Computed values

When Cd5(BO3)3Cl (Cm) is measured, the volume is 12.50 Å³/atom (296 K, diffraction). r²SCAN gives Cd5(BO3)3Cl (Cm, No. 8) a volume of 12.6 Å³ per atom.

r²SCAN predicts that Nb5Mn (P4/mmm, No. 123) has a bulk modulus of 144 GPa.